Calculated properties

At the r2SCAN+rVV10 level, Li2Si6O13 (space group Cc) (remark: without LO-TO splitting) shows a top optical phonon of 1257 cm-1. At the r2SCAN+D4 level, FeOCl-type ZrNBr (remark: without LO-TO splitting) shows a top optical phonon of 655 cm-1. At the r2SCAN+rVV10 level, Cs2CaCl4 (space group I4/mmm) (remark: without LO-TO splitting) shows a top optical phonon of 301 cm-1. According to r2SCAN, CsBaLaF6 (space group No. 107) (remark: without LO-TO splitting) has a top optical phonon of 369 cm-1. According to HSE06, Ba2CaB6O12 (space group No. 148) (remark: without LO-TO splitting) has a top optical phonon of 1554 cm-1. According to r2SCAN+rVV10, Ba2H2ICl (space group No. 99) (remark: without LO-TO splitting) has a top optical phonon of 888 cm-1. At the r2SCAN+rVV10 level, KI3Cl2 (space group P2/c) (remark: without LO-TO splitting) shows a top optical phonon of 253 cm-1. At the r2SCAN level, Li2B4O7 (space group No. 110) (remark: without LO-TO splitting) shows a top optical phonon of 1506 cm-1. When Li2B4O7 (I41cd) is measured, the highest zone-centre phonon is 1428 cm⁻¹ (Raman scattering). According to r2SCAN+rVV10, NbS2Cl2 (space group C2/m) (remark: without LO-TO splitting) has a top optical phonon of 599 cm-1. According to r2SCAN+rVV10, NbO2Cl (space group Ama2) (remark: without LO-TO splitting) has a top optical phonon of 680 cm-1. At the r2SCAN level, Li2Nd2Ti3O10 (space group No. 14) (remark: without LO-TO splitting) shows a top optical phonon of 865 cm-1. At the r2SCAN level, NaNO3 (space group No. 155) (remark: without LO-TO splitting) shows a top optical phonon of 1373 cm-1. When NaNO3 (R-3c) is measured, the highest zone-centre phonon is 1384 cm⁻¹ (powder, film, micro-Raman). At the r2SCAN+rVV10 level, NiAs-type MgTe (space group P63/mmc) (remark: without LO-TO splitting) shows a top optical phonon of 311 cm-1. According to r2SCAN, Ba(ClO2)2 (space group No. 44) (remark: without LO-TO splitting) has a top optical phonon of 842 cm-1. At the r2SCAN level, Tl2HgSnS4 (space group No. 121) (remark: without LO-TO splitting) shows a top optical phonon of 347 cm-1. At the PBE level, sulvanite Cu3TaTe4 (remark: without LO-TO splitting) shows a top optical phonon of 217 cm-1.